DFT results

Task: estimate the r2SCAN result for CsGaSe$_{2}$ (space group C2/c).
Answer: cell parameter a 7.764 Å, lattice parameter b 12.69 Å and c 6.196 Å
Measurements on it find a = 7.646, b = 12.534, c = 6.163 Å (single crystal, 123 K, single-crystal X-ray diffraction, on the paper's own axes).